r²SCAN predicts that triclinic La₄Si₄O₁₃ [#2] has a bulk modulus B_0 of 89 GPa.

r²SCAN gives rock salt MgSe [#225] a net magnetization of 0.00 Bohr magnetons per atom.

r²SCAN predicts that rhombohedral SnGe₃O₆ [#146] has a hydrogenic acceptor binding energy of 143.9 meV, an effective Bohr radius of a hydrogenic acceptor of 5.5 angstrom, a donor level depth E_C − E_D (hydrogenic model) of 254.2 meV, an effective donor Bohr radius a_D of 3.2 angstrom and a total (electronic + ionic) dielectric constant ε_0 for screening of a point charge of 9.2.

r²SCAN gives MgNi2-type TaZn₂ a ρ_calc of 11.87 g/cc, an E_hull (compound itself excluded from the hull) of -33 meV/atom, a cohesive energy E_c of 3.76 eV atom⁻¹ and a density of states at the Fermi level of 0.30 per eV per atom.

r²SCAN predicts that orthorhombic Sc₃Zr₃Ni₂ [#38] has a bulk modulus B_0 of 86 GPa.

r²SCAN predicts that the (210) facet of orthorhombic K₃TaO₄ [#31] has a surface formation energy of 0.37 J/m2.

In experiments on BeSe (F-43m), the band gap is 4.2 eV. In experiments on BeSe (sphalerite, F-43m), the density is 4.315 g/cm³. In experiments on BeSe (zincblende, F-43m), the smallest direct gap is 5.5 eV (direct gap at zone centre). HSE predicts that wurtzite BeSe has a calculated minimum direct band gap of 4.98 eV, a calculated SOC-corrected band gap of 3.95 eV, a ρ_calc of 4.28 g/cc and an E_hull (compound itself excluded from the hull) of 7 meV/atom.

r2SCAN+rVV10 gives orthorhombic Ba₅SiB₂N₆ [#44] a calculated minimum direct band gap of 1.50 eV.

r2SCAN+rVV10 predicts that orthorhombic Be₃Se₂S [#36] has an E_f of -1.03 eV atom⁻¹.

r²SCAN predicts that tetragonal Ti₅Cu₄ [#139] has a net magnetization of 0.00 Bohr magnetons per atom.

r²SCAN gives orthorhombic La₃GeSe₂ [#71] a G of 39 GPa and a modulus of elasticity in tension of 98 GPa.

r2SCAN+U gives rhombohedral CeNdAl₂O₆ [#155] (remark: 4f levels left out) a calculated minimum direct band gap of 1.94 eV.

r²SCAN gives La5Si2HI [I4/mcm] a mean atomic volume of 27.9 Å³/atom.

r2SCAN+U predicts that the (100) facet of cubic Ba₂FeTaO₆ [#225] has an ionisation energy of 4.15 eV.

GGA-PBEsol gives the (110) surface of Ca3SiO [Pm-3m] a work function Φ of 1.82 eV.

r²SCAN gives orthorhombic MoIrPt₇ [#42] a mean atomic volume of 15.1 Å³/atom.

r²SCAN gives Na2Sc24Sb6N21 [P-31m] a net magnetization of 0.00 Bohr magnetons per atom.

r²SCAN gives rhombohedral KZr₄Ni₂P₃Te₂ [#166] a mean surface energy of the equilibrium morphology of 0.80 J/m2, a fraction of the Wulff shape covered by the predominant {hkl} family of 47 %, a flatness of the minimum-surface-energy crystal shape of 1.94, an elongation ratio of the Wulff shape of 1, a sphericity of the Wulff shape of 0.84 and an E_f of a 5 nm nanoparticle of -1.137 eV atom⁻¹.

r²SCAN gives H in an interstitial position (Hᵢ) in cubic Co₁₀GeB₃ [#225] a binding energy of a single interstitial H atom of -0.16 eV, an effective volume of one added hydrogen atom of 1.6 Å^3, a net spin moment change of the simulation cell after inserting one hydrogen atom of -1.04 μ_B and a total moment difference M_tot(host) − M_tot(host + one H atom) of 1.04 μ_B.

G₀W₀@r2SCAN gives orthorhombic Pb₃Hf₂O₁₀ [#60] (gap: G0W0, wavelength: 589, thickness: 500) a calculated target G0W0 bandgap for the scissors-shifted spectrum of 1.74 eV.

GGA-PBEsol gives tetragonal CsSc₂ZrTe₂ [#123] a mean atomic volume of 27.7 Å³/atom.

r2SCAN+rVV10 predicts that tetragonal Ta₇TlTe₂ [#123] has a G of 18.4 GPa and a modulus of elasticity in tension of 50.6 GPa.

r²SCAN predicts that the (211) facet of pyrochlore Y₂Hf₂O₇ (against: InP) has a semilocal ionization energy of 5.08 eV and an electron affinity (semilocal DFT) of 1.33 eV.

r²SCAN gives the (100) facet of orthorhombic Cu₂₄Al₇Sb [#38] a surface formation energy of 1.46 J/m2.

r2SCAN+rVV10 gives monoclinic Cu₂SiSe₃ [#14] a G of 23 GPa and a modulus of elasticity in tension of 61 GPa.

r²SCAN gives the (01-12) surface of Lu2CuGa3 [P3m1] a surface formation energy of 1.40 J/m2.

r2SCAN+rVV10 predicts that Sr5Ta6O20 [P21] has an E_f of -3.35 eV atom⁻¹.

r2SCAN+U predicts that triclinic LiMg₄AlV₄O₁₀ [#2] has a ρ_calc of 4.36 g/cc and an E_hull (compound itself excluded from the hull) of 38 meV/atom.

r2SCANh predicts that BiTa8V7O40 [Cm] has an E_f of -2.70 eV atom⁻¹.

r2SCAN+D4 gives triclinic LuTe₃ [#2] a ρ_calc of 6.79 g/cc and a density of states at the Fermi level of 0.173 per eV per atom.

r2SCAN+rVV10 gives orthorhombic Be₂AlSbTe₂ [#47] a calculated E_g of 0.37 eV.

Experimentally, Sr3V2O8 (R-3m) has an optical gap of 3.75 eV (powder, diffuse reflectance edge). HSEsol predicts that Sr3V2O8 [R-3m] has a calculated E_g of 5.41 eV.